Simulation summary

When Bi2Sb2STe5 (space group R3m) is calculated with PBEsol0, the computed smallest valence-to-conduction band gap at the same k-point is 1.259 eV.

We ran TASK on ZnSe (space group P63/mmc) and found that its computed smallest valence-to-conduction band gap at the same k-point is 2.208 eV. Experimentally, ZnSe (zincblende, F-43m) has a band gap of 2.7 eV (298 K).

We ran TASK on Al4PAsSb2 (space group I-42m) and found that its computed smallest valence-to-conduction band gap at the same k-point is 1.909 eV.

We ran HSE06 hybrid DFT on NaBSe2 (space group I-42d) and found that its computed smallest valence-to-conduction band gap at the same k-point is 3.417 eV and its hole conductivity effective mass (directional harmonic mean) is 0.390 m₀.

We ran mBJ on Pb4Zn2N2AsP (space group Pm) and found that its computed smallest valence-to-conduction band gap at the same k-point is 0.696 eV.

We ran HSEsol on LaScO2Se (space group Cmcm) (+3.6% uniaxial strain along [100], other dimensions held) and found that its computed smallest valence-to-conduction band gap at the same k-point is 2.950 eV.

We ran HSE06 hybrid DFT on K2NiF4-type Ca2GeO4 (space group I4/mmm) (+0.5% uniaxial strain along [110]) and found that its computed smallest valence-to-conduction band gap at the same k-point is 5.607 eV, its strain energy is 0.161 meV/atom and its σ (uniaxial, tension positive) is 1.107 GPa.

We ran r²SCANh on C9H5N (space group P-1) (+1.5% biaxial strain in the (001) plane) and found that its computed smallest valence-to-conduction band gap at the same k-point is 3.773 eV.

When C28H12F4N4O2S2 (space group P-1) (at 3 GPa) is calculated with DFT-LDA, the computed smallest valence-to-conduction band gap at the same k-point is 0.295 eV.

When In2AlGaSe4 (space group P1) is calculated with HSE06 hybrid DFT, the computed smallest valence-to-conduction band gap at the same k-point is 1.301 eV and the median optical transition energy E_med is 3.930 eV.

When Ca2ZnSb2 (space group C2/m) (+2% biaxial strain in the (010) plane) is calculated with HSE06 hybrid DFT, the computed smallest valence-to-conduction band gap at the same k-point is 0.386 eV, the strain energy is 5.876 meV/atom and the average in-plane stress (σ_xx + σ_yy)/2 (tensile > 0) is 1.640 GPa.

We ran HSE06 hybrid DFT on LiTiCoSn (space group F-43m) (on the lattice of LiTiRhSn) and found that its computed smallest valence-to-conduction band gap at the same k-point is 1.810 eV and its maximum local spin moment is 0.000 μ_B.

We ran r2SCAN meta-GGA on Cs3RbOCl2 (space group Immm) and found that its computed smallest valence-to-conduction band gap at the same k-point is 0.885 eV.

When SnO2 (space group C2/m) is calculated with TM, the computed smallest valence-to-conduction band gap at the same k-point is 1.702 eV. As measured, SnO2 (P42/mnm) has a band gap of 3.6 eV (bulk).

When BaZrN2 (space group P4/nmm) (+3% uniaxial strain along [001], other dimensions held) is calculated with HSE06 hybrid DFT, the computed smallest valence-to-conduction band gap at the same k-point is 2.189 eV, the hole conductivity effective mass (directional harmonic mean) is 0.539 m₀, the strain energy is 6.025 meV/atom and the σ (uniaxial, tension positive) is 3.579 GPa. Experimentally, unstrained BaZrN2 (P4/nmm) has a smallest direct gap of 1.99 eV (298 K, diffuse reflectance).

We ran DD-r²SCANH on P (space group R-3m) (at 2 GPa) and found that its computed smallest valence-to-conduction band gap at the same k-point is 3.359 eV. Measurements on P (black phosphorus, Cmce) at ambient pressure find a band gap of 0.3 eV (bulk).

When C4H6N4O3Te2 (space group P-1) is calculated with HSEsol, the computed smallest valence-to-conduction band gap at the same k-point is 3.366 eV and the hole conductivity effective mass (directional harmonic mean) is 2.374 m₀.

When MgZn5O6 (space group C222) (+0.8% biaxial strain in the (010) plane) is calculated with HSE06+D3(BJ), the computed smallest valence-to-conduction band gap at the same k-point is 2.759 eV.

We ran HSE06 hybrid DFT on Ag2SiS3 (space group Cmc21) and found that its computed smallest valence-to-conduction band gap at the same k-point is 2.895 eV.

We ran HSE06 hybrid DFT on Pb3CdSe4 (space group P4/mmm) and found that its computed smallest valence-to-conduction band gap at the same k-point is 0.726 eV.

We ran DFT (PBEsol) on YBiIn2O6 (space group P-6m2) and found that its computed smallest valence-to-conduction band gap at the same k-point is 2.145 eV.

When Zn6STe5 (space group P3m1) is calculated with GW (G₀W₀@PBEsol), the computed smallest valence-to-conduction band gap at the same k-point is 1.301 eV.

We ran HSE06 hybrid DFT on Sr2ZrO2Te2 (space group I4/mmm) and found that its computed smallest valence-to-conduction band gap at the same k-point is 1.728 eV and its median optical transition energy E_med is 5.720 eV.

When rock-salt ZnO (space group Fm-3m) (+1.5% uniaxial strain along [001], other dimensions held) is calculated with WC, the computed smallest valence-to-conduction band gap at the same k-point is 2.067 eV. In experiments on unstrained ZnO (wurtzite, P63mc), the band gap is 3.37 eV (bulk).